| compound | space group | case | functional | remark | result | experiment |
|---|---|---|---|---|---|---|
| PbS | Cmcm, orthorhombic | - | rev-vdW-DF2 | - | volume 26 Å³ per atom | PbS (Fm-3m): volume = 25.91 Å³/atom (150 K, diffraction) |
| Sn2HfF8 | C2/m, monoclinic | - | SCAN+rVV10 | doubtful: it relaxed to a cell whose proportions differ from the given one's by over 8% | formation energy -3.2 eV per atom | - |
| Si2GeC3 | Cm, monoclinic | -1.6% isotropic strain within the (100) plane | r²SCAN | - | longest distance from Ge to its first shell of neighbours 1.977 Å; strain normal to the (100) plane 0.311 % | - |
| SnBr2I2 | C2/c, monoclinic | - | r2SCAN+D3(BJ) | - | mean electron effective mass 0.92 electron masses | - |